Calculated properties

formula & symmetry & functional & volume [Å³/atom] & experiment \\
\hline
fcc scandium dihydride & - & r²SCAN & 9.0 & volume = 9.12 Å³/atom (diffraction) \\
MgBe3Se4 & I-42m & r2SCAN+rVV10 & 19.1 & - \\
Mo$_{2}$C (dimolybdenum carbide) & Pn$\bar{3}$m & r²SCAN & 15.0 & - \\
In7AlP8 & F-43m & r2SCAN+rVV10 & 24.8 & - \\
HfInS$_{2}$ & P6$_{3}$/mmc & rev-vdW-DF2 & 21.8 & - \\
CoCu$_{5}$Ga$_{2}$S$_{8}$ & I$\bar{4}$m2 & r²SCAN & 18.0 & - \\
CHf$_{2}$O & P4/mmm & r²SCAN & 12.0 & - \\
LiNb$_{3}$O$_{8}$ (lithium triniobate) & P2$_{1}$/c & r²SCAN & 11.5 & volume = 11.40 Å³/atom (diffraction) \\
Sr4Al2TaNbO12 & P4/mmm & HSE & 11.8 & - \\
Al$_{5}$Au$_{3}$Sc$_{2}$ & Cmc2$_{1}$ & r²SCAN & 17.7 & - \\
Mo$_{6}$Se$_{8}$Th & R$\bar{3}$ & r2SCAN+rVV10 & 20.5 & - \\
B$_{12}$CrRu$_{5}$ & P$\bar{6}$2m & r²SCAN & 8.7 & - \\
B$_{2}$FeNi & Amm2 & r²SCAN & 8.0 & - \\
Cs$_{2}$H$_{6}$Sn & Fm$\bar{3}$m & r²SCAN & 19.8 & - \\
As$_{3}$In$_{7}$Te$_{6}$ & F222 & HSE & 33.8 & - \\
PbS$_{5}$Sn$_{2}$ & Pnma & r2SCAN+rVV10 & 24.7 & - \\
MgNi2H4 & Cmcm & GGA-PBEsol & 7.0 & - \\
AuBaO$_{2}$ & P4/mmm & r²SCAN & 17.0 & - \\
Mo$_{2}$P (dimolybdenum phosphide) & P$\bar{6}$2m & r²SCAN & 14.2 & - \\
Sb2O5 & C2/c & r²SCAN & 11.6 & volume = 11.37 Å³/atom (diffraction) \\
O$_{9}$Sc$_{2}$Si$_{3}$ & P$\bar{1}$ & r²SCAN & 11.5 & - \\
MgRh$_{2}$S$_{4}$ & Fd$\bar{3}$m & r²SCAN & 18.5 & - \\
Be$_{3}$GeTi$_{2}$ & P6$_{3}$/mmc & r²SCAN & 11.9 & - \\
HfTaMoTc & F-43m & r²SCAN & 16.9 & - \\